Calculated properties

[r2SCAN] monoclinic RuNiGeSi (P21), (100) facet, 4.7 Å slab: mean distance to the nearest neighbour = 2.386 Å, distance between the film's outermost nuclei = 3.161 Å, shortest distance between two atoms = 2.365 Å
[LDA] monoclinic GeSiO4 (Pc), neutral germanium antisite on the silicon site, 24-atom host supercell, chemical potentials taken from the elemental phases: formation energy = 3.63 eV
[LDA] FeNiI2Br2, 2D slab (remark: doubtful): work function = 5.18 eV
[PBEsol] TiSiC2 (P3m1), (11-20) surface, 4.9 Å film: electron affinity = 3.87 eV
[PBE] hexagonal NbWSe4 (P-6m2), neutral missing selenium atom (next to 3 Nb), 24 atoms per supercell: density of states within about 0.4 eV of the Fermi level = 0.276 states/eV per atom
[PBE+D3(BJ)] rhombohedral HfZrTiSe6 (R3): lattice constant a = 6.324 Å, lattice constant c = 17.95 Å, density = 6.341 g/cm³, mean distance to the nearest neighbour = 2.597 Å, mean spacing of the layers = 5.984 Å
[PET-OMat-S (machine-learned potential)] K2Bi3Pb (R-3m): shear modulus (Hill average) = 7.16 GPa, Young's modulus (Hill average) = 19.67 GPa, highest zone-centre vibration of the computed cell = 94.55 cm⁻¹, Poisson's ratio (Hill average) = 0.374, longitudinal speed of sound in a polycrystal = 2.278 km/s, transverse speed of sound in a polycrystal = 1.023 km/s
[PBE] palladosilicide (palladium silicide): lattice constant a = 6.535 Å, lattice constant c = 3.516 Å, density = 9.229 g/cm³, mean distance to the nearest neighbour = 2.485 Å, mean distance from Si to its 9 nearest neighbours = 2.562 Å [observed: a = 6.5 Å (Fe2P type), density = 9.589 g/cm³ (Fe2P type, X-ray density)]
[rigid-ion Morse (force field)] rhombohedral Co2Cr3FeO8 (R-3m) (remark: not the ground state): transverse speed of sound in a polycrystal = 3.772 km/s, elastic Debye temperature = 574.8 K
[PET-OMat-S (machine-learned potential)] monoclinic Pd2PtNi3Ge2Si (Pm): volume = 13.7 Å³/atom
[r2SCAN] Nb3WO8 (C2/m): mean distance from Nb to its 6 nearest neighbours = 2.057 Å
[r2SCAN] beta-germanium telluride, (100) facet, 17.9 Å slab (remark: doubtful: it includes the strain energy of another functional's geometry): surface energy = 0.09 J/m2
[revPBE] MoP (P63/mmc), (10-10) surface, 5.5 Å film: work function = 4.85 eV
[PET-MAD-S 1.6 (machine-learned potential)] orthorhombic Ga3NAs2 (Imm2), (100) facet, 7.6 Å slab: surface energy = 0.57 J/m2
[PBE] trigonal Cd2SeTe (P3m1), (11-20) facet, 11.3 Å slab: calculated smallest direct gap = 1.236 eV
[PET-MAD-S 1.6 (machine-learned potential)] cubic CsScBr3 (Pm-3m): formation energy = -1.96 eV/atom
[PBEsol] rhombohedral HfSiC2 (R3m), (11-20) facet, 9.8 Å slab: electron affinity = 3.01 eV
[PBEsol] hexagonal dinickel phosphide (Ni2P) (P-62m), (10-10) facet, 5.0 Å slab: mean distance to the nearest neighbour = 2.214 Å, distance between the film's outermost nuclei = 3.505 Å, shortest distance between two atoms = 2.197 Å
[revPBE+D3(BJ)] CdGeAs2 (Amm2), In substituting for Ge (site 1 of 2), 25% In (remark: doubtful: the average over energy may be far from the value at the Fermi level itself, and can even change the other way): density of states within about 0.4 eV of the Fermi level = 0.249 states/eV per atom
[vdW-DF-cx] tetragonal lanthanum oxyiodide (LaOI) (P4/nmm), 2D slab, 1L nanosheet: cleavage energy = 0.30 J/m2
[SevenNet-l3i5 (machine-learned potential)] monoclinic Bi4PO4Cl (C2/m): bulk modulus = 45 GPa
[PBE] orthorhombic bismuth selenochloride (BiSeCl) (Pnma), (010) facet, 4.2 Å slab: ionization potential = 5.84 eV
[PBEsol] trigonal TaNb2Ru9 (P-3m1), (0001) facet, 13.3 Å slab: work function = 4.77 eV
[PBE+D3(BJ)] BiSbSeTe2, tellurium-site arsenic (site 2 of 4) in a sheet, sublattice concentration 1/8 (remark: doubtful: it includes the strain energy of another functional's geometry): substitution energy = 1.12 eV
[PBEsol] rhombohedral GaBP2 (R3m), neutral missing phosphorus atom (next to 3 B and 1 Ga), +1% biaxial strain in the (0001) plane (cubic {111}), 28-atom supercell (remark: doubtful): net spin moment of the cell = 0.000 μB, largest spin moment on one atom = 0.000 μB
[PBE+D3] hexagonal indium monotelluride (InTe) (P63/mmc), 2D slab, 3L: ionization potential = 4.92 eV
[PBEsol] trigonal Ga3AlAs4 (P3m1), neutral missing arsenic atom (site 1 of 4), 32-atom host supercell, chemical potentials taken from the elemental phases: formation energy = 3.53 eV
[PET-OMat-S+D3(BJ) (machine-learned potential)] triclinic SiGe2N4 (P1): formation energy = -0.56 eV/atom
[PBEsol] YbMg2Sb2 (P-3m1): lattice constant a = 4.623 Å, lattice constant c = 7.412 Å, density = 5.630 g/cm³, mean distance to the nearest neighbour = 2.910 Å, shortest distance between two atoms = 2.837 Å [observed: a = 4.65, c = 7.54 Å (diffraction)]
[LDA] δ-gallium selenide, 2D slab, 1L nanosheet: electron affinity = 4.20 eV [observed: GaSe (phase not stated): electron affinity = 3.35 eV]
[MS2] B1 zinc oxide, (001) facet, 10.7 Å slab: electron affinity = 4.32 eV [observed: ZnO (phase not stated): electron affinity = 4.1 eV (from conduction band level)]
[r2SCAN] tetragonal stannous fluoride (SnF2) (P41212), (001) facet, 10.6 Å slab: ionization potential = 5.85 eV